Computed values

formula	symmetry	system	theory	remark	result	expt.
CNS2F5(100)	No. 2	-	r2SCAN+rVV10	-	E_surf 0.12 J/m2	-
epsilon-tetramanganese nitride	-	-	r2SCAN meta-GGA	-	rigidity modulus 91.6 GPa; E-modulus 225 GPa	-
K3NaFe2O8(11-20)	No. 164	-	r2SCAN meta-GGA	-	ionization energy 5.81 eV	-
MgScAlO4	P2/m	-	a learned potential, at 300 K with vibrations, on a structure that the potential relaxed and DFT didn't	-	mean atomic volume at T = 300 K from a machine-learned force field with lattice vibrations 10.75 Å³/atom	-
KLi2(OH)3	Cmcm	-	r2SCAN+rVV10	-	net magnetic moment μ 0.00 μB/atom	-
ZnIn2SnN4	No. 121	-	HSE06 hybrid DFT	-	theoretical bandgap energy 0.80 eV	-
calcium wolframate	No. 88	-	AFQMC on cohesion (against r2SCAN)	-	auxiliary-field quantum Monte Carlo correction to the cohesive energy -0.02 eV per atom	-
WFe2(10-13)	No. 194	-	r2SCAN meta-GGA	-	E_surf 2.91 J/m2	-
3C-SiC	F-43m	-	AFQMC on cohesion (against r2SCAN)	-	auxiliary-field quantum Monte Carlo correction to the cohesive energy 0.03 eV per atom	-
half-Heusler ScNiBi	F-43m	-	HSE06 hybrid DFT	-	theoretical minimum direct band gap 1.30 eV	-
CoRuO4	Cmmm	-	r2SCAN meta-GGA	-	bulk modulus 273 GPa	-
Heusler Fe2TiGa	-	-	OFR2	-	enthalpy of formation -0.34 eV per atom	-
ZrTaC2	No. 166	-	r2SCAN meta-GGA	-	enthalpy of formation -0.89 eV per atom	-
CaNi12B6	R-3m	-	r2SCAN, at 300 K with vibrations	-	V(300 K) from r2SCAN with phonon contributions 10.05 Å³/atom	volume = 10.22 Å³/atom (diffraction)
cadmium pyroantimonate	No. 227	-	HSE06 hybrid DFT	-	enthalpy of formation -1.37 eV per atom	-
SrIn2P2	No. 194	-	GW (G₀W₀@HSE06)	-	theoretical bandgap energy 1.21 eV	-
MgGa2SiN4	Pmn21	-	G₀W₀@r2SCAN (with r2SCAN's spin-orbit coupling added)	-	theoretical smallest direct gap from G0W0 with spin-orbit coupling 5.01 eV; theoretical minimum direct gap minus fundamental gap from G0W0 with spin-orbit coupling 0.08 eV	-
PrFe4B4	No. 86	non-spin-polarized	r2SCAN meta-GGA	-	enthalpy of formation -0.22 eV per atom	-
MgTiN2(10-14)	No. 166	-	r2SCAN meta-GGA	-	E_surf 1.21 J/m2	-
TlCr3S5	No. 12	-	r2SCAN meta-GGA	the magnetic order is undecided	net magnetic moment μ 0.00 μB/atom	-
TaPt8	No. 139	-	r2SCAN meta-GGA	-	atomic volume 15.4 Å³/atom	-
FeCo4Ga5	No. 123	-	PBEsol+DMFT at 600 K with a fixed double counting	-	magnetic-ion character at the poorer band edge in DMFT, set to 0 if gapless or if a wide band determines the gap 0.00 %	-
AgSbTe	No. 12	-	r2SCAN+rVV10	-	enthalpy of formation -0.03 eV per atom	-
Na2La2Ti3O10	I4/mmm	-	HSE06 hybrid DFT	-	theoretical bandgap energy 3.66 eV	band gap = 3.5 eV (powder)
SmPtGe2	Immm	(001) surface	r2SCAN meta-GGA	-	E_surf 1.20 J/m2	-
Ti3SnN	No. 221	-	r2SCAN meta-GGA	-	enthalpy of formation -0.98 eV per atom	-
MnVO4	No. 63	double counting: following, bands: r2scan, kelvin: 600	r2SCAN+DMFT at 600 K	-	magnetic-ion character at the poorer band edge in DMFT, set to 0 if gapless or if a wide band determines the gap 32 %	-
tetragonal rutile tin(IV) oxide	-	-	r2SCAN for the defects, against the other code's G0W0 band edges	-	p-type doping limit above the G0W0 VBM 1.01 eV; n-type Fermi-level limit below the G₀W₀ conduction band edge -2.48 eV	-
HfMnSb2	No. 164	-	r2SCAN meta-GGA	-	mass density 8.45 g/cm^3; E_compound − E_competing phases -13 meV/atom; cohesive energy of the solid 4.11 eV per atom; Fermi-level density of states 0.38 per eV per atom	-
ScPd2B(10-11)	No. 180	-	r2SCAN meta-GGA	-	E_surf 1.82 J/m2	-
(ClOF2)(PF6)	Pna21	-	r2SCAN+rVV10	-	mass density 2.83 g/cm^3; E_compound − E_competing phases -29 meV/atom; cohesive energy of the solid 3.20 eV per atom	-
Ba4Y2Fe2O11	No. 26	-	HSE06 hybrid DFT	-	theoretical bandgap energy 2.01 eV	-